Calculated properties

OFR2 predicts that FeMn5 (P-62m, no. 189) has a cell volume per atom of 10 Å^3/atom.
HSE06+D3(BJ) gives Bi2Se2Te (Immm) a computed E_g^dir of 0.463 eV and a total energy with respect to the R-3m structure of 102.8 meV atom⁻¹. As measured, Bi2Se2Te (alloy, R-3m) has a band gap of 0.25 eV (ARPES at 10-80 K).
hybrid DFT (HSE06) predicts that Ga4PAsSb2 (Pmm2, no. 25) (+0.75% uniaxial strain along [010]) has a cell volume per atom of 25 Å^3/atom.
DFT-PBEsol predicts that CuRu2NbW2 (P4mm, no. 99) has a cell volume per atom of 15 Å^3/atom.